DFT results

chalcopyrite MgSiAs2, (110) surface plane, 8.4 Å thin film
functional: HSEsol
calculated direct band gap: 1.510 eV
lab value: bulk MgSiAs2 (I-42d): band gap 1.83 eV

SnGeBi4Te8 [Cm, #8]
functional: HSE06@PBE
remark: doubtful: the step to a band edge, which was taken from another method's bands, may not hold here
calculated direct band gap: 0.198 eV

Bi2Sb2S3Te3 [Cm, #8]
functional: PBE
remark: doubtful: the gap is so narrow that the bands may be crossed or inverted
calculated direct band gap: 0.121 eV

Li3PS2Se2 [P-421m, #113], (100) surface plane, 15.4 Å thin film
functional: HSE06@PBE
calculated direct band gap: 2.887 eV

ordered In0.8Ga0.2P [Imm2, #44]
functional: HSE06@PBE
calculated direct band gap: 1.522 eV
lab value: In0.8Ga0.2P (alloy, F-43m): band gap 1.54 eV (single crystal, 300 K, direct, absorption)

ZnMgAsCl [P3m1, #156]
functional: HSE06
calculated direct band gap: 0.538 eV

ZnSnTe2 [R3m, #160], freestanding sheet, layer count 2
functional: PBE+D3(BJ)
calculated direct band gap: 0.732 eV

BN [F-43m], (110) surface, 6.4 Å film
functional: PBEsol
calculated direct band gap: 2.499 eV
lab value: BN (hexagonal (h-BN), P63/mmc): smallest direct gap 6.4 eV (film, 300 K, photocurrent spectroscopy)

WSeTe [P63mc], sheet, 2 layers
functional: LDA
calculated direct band gap: 0.837 eV

HfSiC2 [R3m, #160]
functional: HSE06@PBE
calculated direct band gap: 2.126 eV

GeBi2Se2Te2 [R3m, #160]
functional: LAK
calculated direct band gap: 0.924 eV

AlYO3 [R-3c, #167], (11-20) surface plane, 10.5 Å thin film
functional: HSE06
calculated direct band gap: 5.665 eV

Al3PAs2 [P3m1]
functional: PBE
calculated direct band gap: 2.029 eV

MgBeO2 [P3m1, #156], (11-20) surface plane, 6.1 Å thin film
functional: PBEsol
calculated direct band gap: 3.479 eV

SnSi3H, freestanding sheet, outermost H replaced by Cl
functional: HSE03
calculated direct band gap: 1.232 eV

rutile TiO2, (100) surface plane, 4.6 Å thin film
functional: HSEsol
calculated direct band gap: 4.894 eV
lab value: bulk TiO2 (rutile, P42/mnm): smallest direct gap 3.2 eV

Ge, (001) surface plane, 8.5 Å slab, dangling bonds saturated with H
functional: PBE0@PBE
calculated direct band gap: 2.709 eV

ordered Si0.5Ge0.25Sn0.25 [P3m1, #156], (11-20) surface plane, 6.2 Å slab, dangling bonds saturated with H
functional: r2SCAN
calculated direct band gap: 2.643 eV

ZrSiO4, (110) thin film, approximately 9 Å thick, with S on the outermost O sites
functional: HSE06@PBE
calculated direct band gap: 3.646 eV

ordered Ge0.5Si0.5O2 [Pmn21, #31]
functional: PBE+D3(BJ)
calculated direct band gap: 2.800 eV

beta-Li3Sb, (110) surface plane, 18.5 Å thin film
functional: PBE
calculated direct band gap: 0.947 eV
lab value: Li3Sb (Fm-3m): smallest direct gap 3.1 eV (film, optical)

alpha-quartz SiO2 [P3221]
functional: r2SCAN
calculated direct band gap: 6.836 eV
lab value: SiO2 (P42/mnm): optical gap 8.75 eV (single crystal, 290 K, optical absorption threshold)

Cu3AuOS [R3m, #160]
functional: HSE06
calculated direct band gap: 2.471 eV

ZnSiN2 [R3m, #160], (11-20) surface plane, 6.1 Å thin film
functional: HSE06@PBE
calculated direct band gap: 2.869 eV

ZnMg2O3 [Immm, #71]
functional: PBE+D4
calculated direct band gap: 3.293 eV

Al2CO [P-6m2, #187], (11-20) surface plane, 5.2 Å thin film
functional: r2SCAN
calculated direct band gap: 2.822 eV

geikielite (TiMgO3) [R-3, #148], (0001) surface plane, 13.9 Å thin film
functional: PBE
calculated direct band gap: 3.596 eV
lab value: bulk TiMgO3 (geikielite, R-3): band gap 3.7 eV

As2Se3 [P21/c, #14], freestanding sheet, layer count 2
functional: HSEsol
calculated direct band gap: 1.999 eV
lab value: bulk As2Se3 (phase not stated): smallest direct gap 2.2 eV (single crystal, optical absorption and photoconduction)

AgCuCl2 [P3m1]
functional: r2SCAN
calculated direct band gap: 0.583 eV

SnZnSe2 [R3m]
functional: HSE06
remark: doubtful: the step to a band edge, which was taken from another method's bands, may not hold here
calculated direct band gap: 0.841 eV

ordered AlP0.5As0.5 [Cm, #8], (010) surface plane, 11.9 Å thin film
functional: PBE
calculated direct band gap: 1.511 eV

HgPbSe2 [R3m, #160], freestanding sheet, 1-layer
functional: rev-vdW-DF2
calculated direct band gap: 0.366 eV